Simulation summary

Compound & Space group & Case & Theory & Remark & Result & lab value \\
\hline
PdSnF₆ & R3̄m, #166 & - & DFT-PBEsol & - & density 5.468 g/cc; mean nearest-neighbour (NN) spacing 2.010 Å; a-axis length 7.191 Å; unit-cell edge length c 6.899 Å; average of the 12 shortest interatomic distances from the Sn site 2.678 Å & - \\
MnFe₄Pt₃ & Pm, #6 & +1% biaxial strain in the (001) plane & DFT-r2SCAN & - & density of states N(E) averaged over approximately EF ± 0.4 eV 0.677 states/eV per atom; largest on-site spin moment 3.871 μB; E(ε) − E(0) 2.469 meV atom⁻¹; average in-plane stress (tensile positive) 2.870 GPa & - \\
AgMnPO₅ & P1̄, #2 & - & DFT-PBEsol & - & calculated band gap 0.17 eV & - \\
SrLa₂SnO₆ & R3, #146 & -1% biaxial strain in the (0001) plane & DFT-r2SCAN & - & calculated band gap 4.18 eV & - \\
ZrTi₃Pt₄In₂Sb₂ & C2, #5 & on the lattice of ZrTi3Ni4In2Sb2 & DFT-HSE06 & doubtful & electron effective mass m* 1.13 m₀ & - \\
4H-GeC & P6₃mc, #186 & -4.5% uniaxial strain along [0001] & DFT-HSE06 & - & electron effective mass m* 0.32 m₀ & - \\
Zr₂ScFe₂Cu & I4mm, #107 & - & DFT-r2SCAN & - & mean atomic volume 16.1 Å³ per atom & - \\
TiCu₂Al & P4/mmm, #123 & P4/mmm order with 67% unlike pairs & RPA@PBEsol & doubtful: it includes the strain energy of another functional's geometry & ΔE vs. Fm3̄m order 137.4 meV atom⁻¹ & - \\
In₄Te₂SeS & R3m, #160 & +2.25% biaxial strain in the (0001) plane & B3PW91 & - & calculated band gap 0.84 eV & - \\
Nb3ZnIn2 & P4/mmm & at 9 GPa & DFT-PBEsol & - & mean atomic volume 16.8 Å³ per atom & - \\
Y₄SeTe₅ & C2/m, #12 & +2.4% biaxial strain in the (010) plane & SG4 & - & calculated band gap 0.00 eV & - \\
Mg₂SbN₃ & C2/c, #15 & - & DFT-r2SCAN & doubtful & enthalpy of formation -0.52 eV/atom & - \\
Pb₂Mg₂SSe₃ & P4mm, #99 & +3% biaxial strain in the (110) plane, other dimensions held & DFT-HSE06 & - & mean nearest-neighbour (NN) spacing 2.671 Å; shortest Se–neighbor distance in the first coordination shell 2.641 Å; maximum first-shell Se–neighbour separation r_max 3.695 Å & - \\
Hf₃SnC₂ & P6₃/mmc, #194 & - & DFT-PBEsol & - & enthalpy of formation -0.96 eV/atom & - \\
R-Nb₂O₅ & - & -1.5% biaxial strain in the (100) plane & PET-MAD-S 1.6 (machine-learned potential) & - & mean atomic volume 13.8 Å³ per atom & unstrained Nb2O5 (C2/m): volume = 14.64 Å³/atom (diffraction) \\
Bi₄P₂Se₃ & P3̄m1, #164 & - & HSE12 & - & calculated lowest direct band-gap energy E_dir 0.853 eV & - \\